crystal	space group	system	experiment	functional	remark	result
Sc$_4$In$_3$YN$_8$	Pm, No. 6	(001) in-plane biaxial strain of +1.6%, no out-of-plane cell relaxation	-	hybrid DFT (HSE06)	-	computed band gap 2.10 eV
ordered In$_{0.75}$Al$_{0.25}$P$_{0.75}$As$_{0.25}$	Aem2, No. 39	uniaxial [010] strain of +1%, laterally clamped	-	DFT (PBEsol)	-	mean distance to the nearest neighbour 2.456 Å; shortest distance from In to its first shell of neighbours 2.546 Å; longest distance from In to its first shell of neighbours 2.626 Å
zircon gadolinium orthovanadate	-	under biaxial strain of +2% in the (001) plane	unstrained GdVO4 (I41/amd): a = 7.18, c = 6.33 Å (powder XRD); unstrained GdVO4 (zircon, I41/amd): density = 5.48 g/cm³ (single crystal)	DFT (PBE)	-	lattice constant a 7.426 Å; lattice constant c 6.313 Å; density 5.194 g/cm³; mean distance to the nearest neighbour 1.844 Å; shortest distance from O to its first shell of neighbours 1.728 Å; longest distance from O to its first shell of neighbours 1.728 Å
Ba$_2$ZrSnO$_6$	P4/mmm, No. 123	(110) in-plane biaxial strain of +2.4%, no out-of-plane cell relaxation	-	SevenNet-0 (machine-learned potential)	-	energy relative to the unstrained cell 17.57 meV/atom; mean in-plane stress, positive in tension 7.332 GPa
WTeO$_6$	P4/mmm, No. 123	-	-	DFT (PBEsol)	-	energy of formation -1.49 eV per atom
ordered Sn$_{0.5}$Si$_{0.5}$O$_2$	I4$_1$md, No. 109	-	-	DFT-LDA	-	elastic constant C33 595.8 GPa; elastic constant C44 123.2 GPa; Poisson's ratio (Hill average) 0.308; longitudinal speed of sound in a polycrystal 7.931 km/s; transverse speed of sound in a polycrystal 4.180 km/s; elastic Debye temperature 649.9 K
La3AlC	Pm-3m	-	-	PET-OMat-S (machine-learned potential)	-	longitudinal speed of sound in a polycrystal 4.295 km/s; transverse speed of sound in a polycrystal 2.541 km/s; elastic Debye temperature 275.6 K
ordered ZrS$_{0.5}$Se$_{1.5}$	P$\bar{3}$m1, No. 164	-	-	PBE+D3(BJ)	doubtful	density of states within about 0.4 eV of the Fermi level 0.268 states/eV per atom
Ta$_2$NbGe$_3$	P$\bar{3}$m1, No. 164	-	-	DFT-LDA	-	energy of formation -0.03 eV per atom
SnC (tin monocarbide)	P6$_3$mc, No. 186	-	-	DFT (PBEsol)	-	lattice constant a 3.551 Å; lattice constant c 11.61 Å; density 6.845 g/cm³; mean distance to the nearest neighbour 2.175 Å; shortest distance from Sn to its first shell of neighbours 2.174 Å; longest distance from Sn to its first shell of neighbours 2.182 Å
Be$_4$TeO$_7$	F$\bar{4}$3m, No. 216	under biaxial strain of -0.5% in the (111) plane	unstrained Be4TeO7 (cubic, F-43m): a = 7.577 Å (neutron powder diffraction), density = 4.2 g/cm³ (powder, measured density)	DFT (PBEsol)	-	lattice constant a 7.586 Å; density 4.194 g/cm³; mean distance to the nearest neighbour 1.650 Å; shortest distance from Te to its first shell of neighbours 1.928 Å; longest distance from Te to its first shell of neighbours 1.928 Å; strain normal to the (111) plane 0.261 %
MnFePtNi$_9$	P4mm, No. 99	under biaxial strain of -1.6% in the (110) plane	-	DFT (PBEsol)	-	volume 10.8 Å³ per atom